According to LDA, AlInSb₂ (space group P3m1) has a bulk elastic modulus of 51 GPa. According to PBE, Ir₃La₇ (space group P6₃mc) has a calculated density of 8.643 g/cm^3, a mean nearest-neighbour (NN) spacing of 2.921 Å, an a-axis lattice constant of 10.22 Å, a unit-cell parameter c of 6.575 Å and an average Ir-site bond length (6 nearest neighbors) of 2.976 Å. In experiments on it, a = 10.238, c = 6.469 Å (hexagonal Th7Fe3 type, diffraction). According to PET-OMat-S (machine-learned potential), TiTaN₂ (space group P4/mmm) has an E_form of -1.4 eV atom⁻¹. At the PBEsol level, a sheet of GeBi2Te4 shows a VBM depth below vacuum of 5.2 eV. At the HSE06 level, MoWSeSTe₂ (space group P3m1) shows a calculated minimum direct energy gap of 1.308 eV. At the r2SCAN level, Ti₂CO₂ (space group I4̄m2) (ε = +3% along [100], all other strain components zero) shows an E(ε) − E(0) of 7.487 meV atom⁻¹ and a uniaxial stress (+ tensile, − compressive) of 6.298 GPa. At the PBE+U level, Mn₆Mg₄O₁₃ (space group I4̄3m) shows an average volume per atom of 14 A^3/atom. At the BLYP level, VTaO4 (space group Cmc21) shows a largest local spin magnetic moment μ_spin of 1.895 μ_B. At the PBE+D3(BJ) level, Cd₃ZnSe₄ (space group I4̄2m) (uniaxial strain ε = -1.6% along [110]) shows an a-axis lattice constant of 6.373 Å, a unit-cell parameter c of 9.226 Å, a calculated density of 6.370 g/cm^3, a mean nearest-neighbour (NN) spacing of 2.618 Å, a shortest Zn–neighbor distance in the first coordination shell of 2.551 Å and a first-shell Zn bond distance (max.) of 2.567 Å. According to r2SCAN, a sheet of CdI2 has a conduction band minimum below the vacuum level of 3.8 eV. According to mBJ, vanadium(II) oxide (space group R3̄m) has a largest local spin magnetic moment μ_spin of 2.451 μ_B. At the SevenNet-l3i5 (machine-learned potential) level, NiCo₂RuSi₈ (space group P2/m) ((100) biaxial strain, ε = -3.6%) shows an average volume per atom of 13 A^3/atom. According to PBE, NaTi2O3 (space group P-3m1) has an a-axis lattice constant of 3.057 Å, a unit-cell parameter c of 7.809 Å, a calculated density of 4.380 g/cm^3, a mean nearest-neighbour (NN) spacing of 2.150 Å, a shortest Ti–neighbor distance in the first coordination shell of 2.100 Å and a first-shell Ti bond distance (max.) of 2.108 Å. At the LDA level, Nb₄TaCN₄ (space group Amm2) shows a N(E) within ~0.2 eV of EF of 0.334 states/eV per atom. At the PBEsol level, NbMg₁₄Ca (space group P6̄m2) shows an average volume per atom of 23 A^3/atom. At the PET-OMat-S (machine-learned potential) level, AlScIn₂N₄ (space group Cm) (remark: without LO-TO splitting) shows a highest-frequency Γ mode without LO–TO splitting of 622 cm^-1. At the LDA level, zirconium titanate (space group Cmmm) (uniaxial strain ε = +0.75% along [001]) shows a calculated minimum direct energy gap of 2.295 eV. As measured, unstrained ZrTiO4 (alloy, Pbcn) has a band gap of 3.65 eV (diffuse reflectance at room temperature). At the PBE level, tetragonal spinel zinc manganese oxide shows a total magnetic moment per atom of 0.0 Bohr magnetons per atom. According to optB88-vdW, ZrTe2 (space group P-3m1) (+1.5% biaxial strain in the (0001) plane) has an average volume per atom of 32 A^3/atom. According to r2SCAN, cubic barium titanium oxide (space group Pm3̄m) (initialized in Pm-3m symmetry) has an E_form of -3.4 eV atom⁻¹. When BaTiO3 (P4mm) is measured, the formation enthalpy is -1659.8 kJ/mol (298 K). At the SevenNet-l3i5 (machine-learned potential) level, V₂PtP₂Br₂ (space group C2/m) (uniaxial strain ε = -1% along [100]) shows an average volume per atom of 20 A^3/atom. At the MACE-MPA-0+D3(BJ) (machine-learned potential) level, SnSi₂C₃ (space group I4̄m2) ((001) biaxial strain, ε = -2.4%) shows an average volume per atom of 12 A^3/atom. According to PBEsol, FeTeSe (space group Pmn2₁) (uniaxial strain ε = -0.75% along [010]) (remark: without LO-TO splitting) has a highest-frequency Γ mode without LO–TO splitting of 296 cm^-1. According to SCAN, TaBiN₂Cl₂ (space group Cmmm) (remark: doubtful: it includes the strain energy of another functional's geometry) has an E_form of -0.5 eV atom⁻¹. At the PBE+D4 level, chalcopyrite copper indium ditelluride ((110) biaxial strain, ε = +1.5%) shows an average volume per atom of 31 A^3/atom. Experiment gives unstrained CuInTe2 (I-42d) a volume of 29.33 Å³/atom (diffraction). At the PBEsol level, Zr₂PbBaO₆ (space group Amm2) ((001) biaxial strain, ε = +1.2%) shows an a-axis lattice constant of 4.208 Å, a lattice constant b of 8.457 Å, a unit-cell parameter c of 8.296 Å, a calculated density of 7.007 g/cm^3, a mean nearest-neighbour (NN) spacing of 2.187 Å and a shortest O–neighbor distance in the first coordination shell of 2.018 Å. At the PET-OMat-S+D3(BJ) (machine-learned potential) level, Mo₂W₂S₇Se (space group Cm) ((100) biaxial strain, ε = +2.4%) shows an average volume per atom of 19 A^3/atom. At the PBE level, Cd3Zn2S5 (space group R3m) shows an a-axis lattice constant of 4.046 Å, a unit-cell parameter c of 50.05 Å, a calculated density of 4.411 g/cm^3 and a mean nearest-neighbour (NN) spacing of 2.439 Å. At the PBE level, YAlGa2N4 (space group Cm) shows an average volume per atom of 11 A^3/atom. According to GFN1-xTB (tight binding), CuAu-ordered Ga₂PAs ((001) biaxial strain, ε = -1%) has an average volume per atom of 23 A^3/atom. At the PBEsol level, ScIn2GaN4 (space group Cm) (-0.5% biaxial strain in the (001) plane) shows an E(ε) − E(0) of 0.548 meV atom⁻¹ and a ⟨σ∥⟩ (tension positive) of -1.136 GPa. According to LDA, AsSbSe₂Te (space group R3m) (remark: doubtful: the k-points may have missed a band edge, or a crossing of bands) has a calculated E_gap of 0.2 eV.